Calculated properties

formula  space group  system  functional  remark  result  expt.
SeTeW  P63mc, No. 186  -  PET-OMAD-S (machine-learned potential)  doubtful: it includes the strain energy of another functional's geometry  formation enthalpy -0.29 eV atom⁻¹  -
O2Ti  Fd-3m, No. 227  -0.8% uniaxial strain along [001]  PET-MAD-S 1.6 (machine-learned potential)  -  ΔE vs. the undeformed cell 0.153 meV atom⁻¹; uniaxial stress (+ tensile, − compressive) -0.238 GPa  -
Ni4P10Pb  R3m, No. 160  -  DFT-PBE  -  formation enthalpy -0.14 eV atom⁻¹  -
ordered Si0.5Ge0.5  Pm, No. 6  -  DFT-PBE  -  volume 22.1 A^3/atom  -
PbSSeSn  Pmm2, No. 25  +1.5% shear strain between [010] and [100]  DFT-PBE  without LO-TO splitting  highest-frequency Γ mode without LO–TO splitting 150 1/cm  -
B1 CNb  -  -  DFT-r2SCAN  -  volume 11.3 A^3/atom  volume = 11.16 Å³/atom (diffraction)
BH4InS  F-43m, No. 216  -  PET-MAD-S 1.6 (machine-learned potential)  -  formation enthalpy 0.15 eV atom⁻¹  -
β-Cu2HgI4  I-42m  +1.2% biaxial strain in the (100) plane  GFN1-xTB (tight binding)  -  calculated energy gap 2.86 eV  Cu2HgI4 (I-42m): band gap = 1.96 eV (film, optical measurement)
Cr2Cs6O5  Cm, No. 8  -  WC  -  total magnetic moment per atom 0.32 Bohr magnetons per atom  -
AsGaIn3N3  Pm, No. 6  -3.6% uniaxial strain along [100]  r2SCAN+D3(BJ)  -  N(E) within ~0.2 eV of EF 0.089 states/eV per atom  -
SnPN3  Amm2  on the lattice of TiPN3  DFT-PBEsol  -  ⟨dNN⟩ 1.680 Å; Sn-site bond length averaged over the 5 nearest neighbours 2.010 Å  -
Sn4S2TeSe  Pm  at 1.5 GPa  PET-OMAD-S (machine-learned potential)  -  volume 25.2 A^3/atom  -
GdCo3B2  P6/mmm  +1.5% uniaxial strain along [0001]  SevenNet-l3i5 (machine-learned potential)  -  ΔE vs. the undeformed cell 0.884 meV atom⁻¹; uniaxial stress (+ tensile, − compressive) 1.748 GPa  -
stannite Cu2S4SiZn  I-42m, No. 121  -  DFT (LDA)  -  reciprocal of the direction-averaged inverse hole effective mass 0.468 m₀  -
BN  F-43m  +2% biaxial strain in the (001) plane, other dimensions held  MACE-MPA-0 (machine-learned potential)  -  ΔE vs. the undeformed cell 13.88 meV atom⁻¹; mean in-plane normal stress in the tension-positive convention 18.49 GPa  -
Ni2Si2Y  I4/mmm, No. 139  -  BLYP  -  N(E) within ~0.2 eV of EF 0.595 states/eV per atom  -
Ba2PbSe6Sn  P4/mmm, No. 123  -  SevenNet-l3i5 (machine-learned potential)  -  volume 31.4 A^3/atom  -
CaNb2O6Pb  P4mm, No. 99  -  DFT-PBEsol  -  formation enthalpy -2.46 eV atom⁻¹  -
AuFeOSe  Cmme, No. 67  -  DFT-PBEsol  -  N(E) within ~0.4 eV of EF 0.711 states/eV per atom; largest single-site spin moment (m_max) 3.405 μB  -
LaRbS2  R-3m, No. 166  -1.2% biaxial strain in the (10-10) plane  DFT-r2SCAN  -  min. optical phonon freq. at Γ (imag. as negative) 72.28 1/cm; relative permittivity εr (electronic contribution, averaged over directions) 4.342; polarization-averaged long-wavelength refractive index 2.084  -
BaSrHf2O6  P4/mmm  -  SevenNet-l3i5 (machine-learned potential)  -  volume 14.5 A^3/atom  -
LaRh2As2  P4/nmm  +1.5% biaxial strain in the (001) plane, other dimensions held  DFT-PBE  -  N(E) within ~0.2 eV of EF 0.766 states/eV per atom; ΔE vs. the undeformed cell 7.220 meV atom⁻¹; mean in-plane normal stress in the tension-positive convention 3.837 GPa  -
ordered GaP0.5As0.5  Cmm2, No. 35  -2% uniaxial strain along [100]  DFT (LDA)  doubtful  electron effective mass 0.07 m₀  -
Ga2LiPd  Fm-3m, No. 225  -  DFT-r2SCAN  -  volume 14.3 A^3/atom  volume = 13.87 Å³/atom (diffraction)
ordered InCl0.5I0.5  Amm2, No. 38  +3.6% biaxial strain in the (001) plane  LDA (VWN)  -  electron effective mass 0.29 m₀  -
NbO8V3  Cmmm, No. 65  -  PET-OMat-S (machine-learned potential)  -  shear modulus (VRH average) 97.08 GPa; Young's modulus (Voigt–Reuss–Hill average) 253.3 GPa; Poisson's ratio (Hill) 0.305; polycrystalline longitudinal elastic wave velocity vl 8.551 km/s; vt (polycrystal) 4.532 km/s; Debye temperature ΘD from the average sound velocity 679.3 K  -
LaY  P-6m2, No. 187  +2.4% biaxial strain in the (0001) plane  DFT-PBEsol  doubtful  ΔE vs. the undeformed cell 7.461 meV atom⁻¹  -
AgAl3  Pm-3m, No. 221  -  DFT-PBEsol  -  single-crystal elastic constant C44 13.87 GPa; Poisson's ratio (Hill) 0.385; polycrystalline longitudinal elastic wave velocity vl 5.064 km/s; vt (polycrystal) 2.188 km/s; Debye temperature ΘD from the average sound velocity 289.4 K  -
ordered W0.25Mo0.75Se0.5Te1.5  Pm, No. 6  -0.5% biaxial strain in the (001) plane  HSE06@PBE  -  calculated smallest valence-to-conduction band gap at the same k-point 1.261 eV  -
GeO4Ti  Cmmm, No. 65  -1% biaxial strain in the (100) plane  DFT-PBE  -  volume 10.1 A^3/atom  -
AgBiO2  C2/m, No. 12  -  SevenNet-l3i5+D3(BJ) (machine-learned potential)  -  formation enthalpy -0.79 eV atom⁻¹  -
Nb2O5  Pmmn, No. 59  -  PBE0@PBE  -  calculated smallest valence-to-conduction band gap at the same k-point 5.469 eV  Nb2O5 (orthorhombic, Pbam): band gap = 3.5 eV